How well do first-principles methods describe ErOs2Si2 (I4/mmm)?

### Lattice constant a
| source | value | notes |
|---|---|---|
| PBEsol | 4.115 Å | calculated |
| lab | 4.116 Å | diffraction |

### Volume
| source | value | notes |
|---|---|---|
| PBEsol | 16.36 Å³/atom | calculated |
| r2SCAN | 16.44 Å³/atom | calculated |
| SCAN+rVV10 | 16.1 Å³/atom | calculated |
| PBE | 16.68 Å³/atom | calculated |
| SevenNet-0 (machine-learned potential) | 16.75 Å³/atom | calculated |
| lab | 16.31 Å³/atom | diffraction |

### Lattice constant c
| source | value | notes |
|---|---|---|
| PBEsol | 9.659 Å | calculated |
| lab | 9.627 Å | diffraction |